DFT results

With LDA, we obtain for Lu7InO12 (Pm, No. 6) (remark: doubtful: it includes the strain energy of another functional's geometry) an E_form of -3.59 eV per atom.

Calculations on BaSr2CaO4 (Cmmm) (-0.8% biaxial strain in the (001) plane) with PET-OMat-S (machine-learned potential) yield a cell volume per atom of 17.6 Å3/atom.

Calculations on PbLaAgSeTe2 (Cmcm, No. 63) with r2SCAN yield a cell volume per atom of 30.4 Å3/atom.

Calculations on ZrMo2S8 (C2/m, No. 12) with r²SCAN+D3(BJ) yield a density of states N(E) averaged over approximately EF ± 0.4 eV of 0.175 states/eV per atom.

With r2SCAN, we obtain for YMnAl2 (Cmcm, No. 63) a net spin moment of 0.80 Bohr magnetons per atom.

Calculations on Ca2AlGaTa2O10 (C2, No. 5) with PBEsol yield a cell volume per atom of 12.7 Å3/atom.

With RPA@r²SCAN, we obtain for Hf2CN4 (P-3m1, No. 164) an E_form of -1.12 eV per atom.

With N12-SX, we obtain for Cu2GaBS4 (I-42m, No. 121) a theoretical minimum direct band gap of 1.921 eV.

With BLYP, we obtain for PtPd3Ge2Si2 (Amm2, No. 38) a density of states N(E) averaged over approximately EF ± 0.2 eV of 0.215 states/eV per atom.

With HSE12s, we obtain for ZrSi5C4Ge2 (P3m1) a cell volume per atom of 14.1 Å3/atom.

With MACE-MPA-0 (machine-learned potential), we obtain for In4Al2N3Sb3 (P3m1, No. 156) a cell volume per atom of 22.9 Å3/atom.

With MN12-L, we obtain for MoN2 (P63/mmc) (+2.4% uniaxial strain along [11-20]) a theoretical band-gap energy of 1.11 eV.

With r²SCAN+SOC, we obtain for Rh6ZnAgGa4 (I4/mmm, No. 139) an E_form of -0.56 eV per atom.

With MACE-MPA-0 (machine-learned potential), we obtain for ordered YGa1.5Al1.5 (Pmmm, No. 47) a lowest ω_opt(Γ) (< 0 if imaginary) of 66.22 cm-1.

With PBEsol, we obtain for NbPt3 (Pm-3m, No. 221) (+1% biaxial strain in the (001) plane) a theoretical band-gap energy of 0.00 eV.

Calculations on HRhTe2 (Pmn21, No. 31) with r²SCAN+D3(BJ) yield a lowest ω_opt(Γ) (< 0 if imaginary) of 37.01 cm-1.

Calculations on NaAl2BiO6 (R3, No. 146) with r²SCAN+D3(BJ)-ATM yield a lowest ω_opt(Γ) (< 0 if imaginary) of 176.3 cm-1.

Calculations on RhCu2Zn4 (I4/mmm) with LAK (remark: doubtful: it includes the strain energy of another functional's geometry) yield an E_form of -0.20 eV per atom.

With r2SCAN, we obtain for SnHfO3 (R3m, No. 160) an E_form of -2.70 eV per atom.

With r2SCAN, we obtain for HfVO4 (I41md, No. 109) a net spin moment of 0.17 Bohr magnetons per atom.

With r2SCAN, we obtain for Th4N4I3Br (I4mm, No. 107) a direction-averaged hole mass mh (harmonic mean) of 1.083 mₑ.

Calculations on CdSm2Y (P4mm) with PET-OMat-S (machine-learned potential) yield an E_form of -0.17 eV per atom.

Calculations on MnFe2Pt3 (P2/m, No. 10) (on the lattice of MnFe2Ni3) with rVV10+SOC (remark: doubtful) yield a net spin moment of 0.30 Bohr magnetons per atom.

With r2SCAN, we obtain for TaSi (Pnma) (-1% uniaxial strain along [001]) a cell volume per atom of 15.1 Å3/atom.

Calculations on Pd4S (P-421c, No. 114) (+3.6% uniaxial strain along [100]) with PBEsol yield a lowest ω_opt(Γ) (< 0 if imaginary) of 59.96 cm-1.

Calculations on Mo2Ga2C (P63/mmc, No. 194) with PET-OMAD-S (machine-learned potential) yield a G_VRH of 40.50 GPa, a Young's modulus E in the Hill approximation of 110.5 GPa, an elastic constant C11 of 179.9 GPa, an elastic constant C12 of 74.39 GPa, an elastic constant C13 of 117.8 GPa and an elastic constant C33 of 323.0 GPa.

In experiments on LuZn (Pm-3m), the volume is 21.27 Å³/atom (diffraction). With r2SCAN, we obtain for CsCl-type LuZn a cell volume per atom of 20.7 Å3/atom.

With r2SCAN, we obtain for MgCdSe2 (P-4m2) a density ρ of 4.449 g/cm^3, an average nearest-neighbour interatomic distance of 2.594 Å, a unit-cell edge length a of 4.279 Å, a lattice parameter c of 6.007 Å and an average distance from the Se site to its 4 nearest neighbors of 2.614 Å.

Calculations on CdZn5S4Se2 (P3m1, No. 156) with r2SCAN yield a cell volume per atom of 21.5 Å3/atom.

Calculations on ScAlO3 (R3c, No. 161) with PBEsol yield a lowest ω_opt(Γ) (< 0 if imaginary) of 236.0 cm-1, an average ε∞ of 4.229, an isotropic average of the lattice thermal conductivity tensor at 300 K of 14.28 W/m-K, a basal-plane (⊥ c) lattice thermal conductivity at T = 300 K of 14.36 W/m-K, a c-axis κ_lat at 300 K of 14.11 W/m-K and a direction-averaged lattice contribution to the thermal conductivity at 300 K with every element isotopically pure of 14.28 W/m-K.

Calculations on Mg2BC2 (I4/mmm, No. 139) with MS-B86bl yield an E_form of 0.15 eV per atom.

Calculations on Cd5Hg2S6Se (Imm2, No. 44) (-2% uniaxial strain along [100]) with r2SCAN yield a cell volume per atom of 25.9 Å3/atom.